Calculated properties

Task: estimate the r2SCAN+rVV10 result for CdTe (Pnma).
Answer: V/N 33.2 Å^3/atom
In the lab, CdTe (F-43m) shows a volume of 34.01 Å³/atom (diffraction).

Q: What does r²SCAN give for RuSi4Zr4 (C2/m)?
A: The V/N is 17.1 Å^3/atom.

Q: What does r²SCAN give for Au7Fe2Nb (P4/nmm)?
A: The V/N is 16.4 Å^3/atom.

Q: What does r²SCAN give for Ga2Pd3PtSc2 (Pmc21)?
A: The V/N is 17.0 Å^3/atom.